Formula; Symmetry; Case; Theory; Remark; Result; lab value
ScSF; Pmmn, no. 59; -; TPSS; doubtful; orientationally averaged effective hole mass (harmonic average) 0.606 m_e; -
Li6WO6; R-3, no. 148; -; DFT-LDA; -; "mean clamped-ion dielectric constant 3.627; isotropically averaged refractive index n(λ → ∞) 1.904; Δn (ne − no) -0.018"; -
ZnCd4S3Se2; R3m, no. 160; -; PET-OMAD-S (machine-learned potential); -; "stiffness matrix element C44 15.77 GPa; νH 0.358; polycrystalline longitudinal sound velocity 4.017 km/s; transverse wave speed cT in a polycrystalline solid 1.890 km/s; θD from the mean sound velocity 216.9 K"; -
CsBiTe2; R3m, no. 160; -; GW (G₀W₀@r²SCAN); -; theoretical minimum vertical band gap 2.044 eV; -
Hf2SnS4Se2; P3m1, no. 156; -0.75% equibiaxial strain in (0001); r²SCANh; -; "theoretical minimum vertical band gap 2.151 eV; optical transition energy (median) 5.817 eV"; -
Pb2TiO4; I4/mmm, no. 139; -; MACE-MPA-0 (machine-learned potential); -; E_form -2.1 eV/atom; -
foordite tin niobate; -; -; PET-MAD-S 1.6 (machine-learned potential); -; volume 13 Å^3/atom; volume = 12.87 Å³/atom (diffraction)
phosphorus trifluoride (PF3); P6_3, no. 173; pressurized to 2 GPa; DFT-LDA; doubtful; me* 1.85 m_e; -
In2TeSe; P-6m2; P-6m2 order with 0% unlike pairs; HSE06+D3; -; theoretical band gap Eg 0.8 eV; -
zinc silicate-V; -; -; hybrid DFT (HSE06); -; volume 10 Å^3/atom; volume = 9.90 Å³/atom (diffraction)
NbOBr2I; C2, no. 5; -; MACE-MPA-0+D3(BJ) (machine-learned potential); -; "Hill shear modulus 12.09 GPa; Hill Young's modulus EH 29.57 GPa; νH 0.223"; -
Mg5PrY2; I4/mmm; -; SevenNet-0 (machine-learned potential); -; compression modulus 41 GPa; -